{"formula": "PbCdSSe", "sg": "#156", "case": "uniaxially strained by -1% along [112̄0]", "xc": "GGA-PBE", "volume [Å³/atom]": 25}
{"formula": "monoclinic gallium oxide", "experiment": "formation enthalpy -1090 kJ/mol (monoclinic beta)", "xc": "MS2", "remark": "doubtful: it includes the strain energy of another functional's geometry", "formation energy [eV/atom]": -1.8}
{"formula": "FeB-type titanium monosilicide", "sg": "#62", "xc": "GGA-PBEsol", "volume [Å³/atom]": 15}
{"formula": "CrN", "sg": "I4/mmm", "case": "-1.2% biaxial strain in the (001) plane", "xc": "MACE-MPA-0 (machine-learned potential)", "energy relative to the unstrained cell [meV/atom]": 2.997, "mean in-plane stress, positive in tension [GPa]": -4.972}